Simulation summary

Task: estimate the optB86b-vdW result for WMo2STe5 (Cm).
Answer: volume 24.5 Å³/atom

Q: What does rev-vdW-DF2 give for InSn3 (I4/mmm)?
A: The volume is 27.3 Å³/atom.

Q: What does PET-OMAD-S (machine-learned potential) give for LaCu2Zn2 (I4/mmm)?
A: The volume is 17.6 Å³/atom.

Q: What does PET-MAD-S 1.6 (machine-learned potential) give for HfPb (Cmcm)?
A: The volume is 24.4 Å³/atom.

Task: estimate the DFT (PBEsol) result for RhAgCu4 (F-43m).
Answer: volume 12.6 Å³/atom

Task: estimate the WC result for CdZn2SSe2 (Imm2).
Answer: volume 22.9 Å³/atom

Q: What does HSE06 hybrid DFT give for cubic Laves phase NbCo2?
A: The volume is 12.3 Å³/atom.
In experiments on it, the volume is 12.95 Å³/atom (diffraction).

Q: What does HSE06 hybrid DFT give for CsScCdCl6 (P312)?
A: The volume is 34.1 Å³/atom.

Q: What does AM05 give for ordered Cd0.75Zn0.25O (P-43m)?
A: The volume is 15.2 Å³/atom.

Q: What does AM05 give for ordered Rb0.5K0.5BrF (Cmcm)?
A: The volume is 26.3 Å³/atom.

Task: estimate the HSE06 hybrid DFT result for SrFeCoSi2 (I-4m2) ((001)-plane biaxial strain: +0.75%).
Answer: volume 16.8 Å³/atom

Q: What does HSE06 hybrid DFT give for W2GaC (Cm)?
A: The volume is 13.1 Å³/atom.

Q: What does r2SCAN+rVV10 give for rock-salt GaN?
A: The volume is 9.3 Å³/atom.
When GaN (P63mc) is measured, the volume is 11.52 Å³/atom (diffraction).

Q: What does DFT (PBEsol) give for LaLu2Cu (P4mm)?
A: The volume is 25.1 Å³/atom.

Task: estimate the r2SCAN meta-GGA result for CsNa2CuO2 (I4/mmm).
Answer: volume 17.6 Å³/atom

Q: What does WC give for CuAuAl2O4 (P-6m2) (1/1 SL)?
A: The volume is 10.6 Å³/atom.

Task: estimate the DFT (PBEsol) result for LuAuOS (Cmme).
Answer: volume 16.6 Å³/atom

Task: estimate the r2SCAN meta-GGA result for Ca2AgZn (P4/mmm).
Answer: volume 24.7 Å³/atom

Q: What does HSE06 hybrid DFT give for Ni3ZnC (Pm-3m)?
A: The volume is 10.4 Å³/atom.

Task: estimate the MS0 result for ordered Cd0.6Hg0.4S (R3m).
Answer: volume 25.8 Å³/atom

Q: What does HSE12s give for ordered Cd0.2Zn0.8S0.6Te0.4 (R3m)?
A: The volume is 24.6 Å³/atom.

Q: What does optB88-vdW give for Pb3SnSeTe3 (P4/mmm) ((001)-plane biaxial strain: +3%)?
A: The volume is 36.7 Å³/atom.

Task: estimate the r2SCAN meta-GGA result for MgCd2SeTe2 (Cm) (at 4 GPa).
Answer: volume 29.9 Å³/atom

Task: estimate the LAK result for Zr2AgCu (P4mm).
Answer: volume 19.9 Å³/atom

Task: estimate the PET-OMAD-S (machine-learned potential) result for CuGaSe2 (P42/m).
Answer: volume 25.9 Å³/atom
When CuGaSe2 (I-42d) is measured, the volume is 21.76 Å³/atom (293 K, diffraction).

Q: What does vdW-DF2 give for BaAsO3 (Fm-3m)?
A: The volume is 14.4 Å³/atom.

Task: estimate the HSE06 hybrid DFT result for ZrNb2N (P4/nmm).
Answer: volume 15.2 Å³/atom

Q: What does r2SCAN50 give for In2Ga2As3Sb (P3m1) (+1.6% uniaxial strain along [1-100])?
A: The volume is 26.4 Å³/atom.

Q: What does PET-OMat-S (machine-learned potential) give for KAgC2 (P42/mmc)?
A: The volume is 26.4 Å³/atom.

Q: What does MACE-MPA-0 (machine-learned potential) give for ordered Cs0.75Rb0.25PbBr3 (Pm)?
A: The volume is 40.2 Å³/atom.

Q: What does PET-OMat-S (machine-learned potential) give for W3RuCN (C2)?
A: The volume is 12.4 Å³/atom.

Task: estimate the AM05 result for RhPdAg4 (Pmmm).
Answer: volume 15.6 Å³/atom